Computed values

Task: estimate the DFT (r2SCAN) result for pseudowollastonite-type strontium metagermanate.
Answer: theoretical bandgap 4.13 eV
Measurements on it find a band gap of 5.2 eV (optical transmission).

Task: estimate the hybrid DFT (HSE06) result for a random solid solution of CuAl0.633Sc0.367O2 in R-3m, No. 166.
Answer: theoretical bandgap 3.57 eV

Q: What does hybrid DFT (HSE06) give for a random solid solution of Sn0.857W0.143S2 in P-3m1, No. 164?
A: The theoretical bandgap is 0.80 eV.

Task: estimate the hybrid DFT (HSE06) result for a random solid solution of GdV0.875Ti0.125O3 in Pnma, No. 62.
Answer: theoretical bandgap 1.06 eV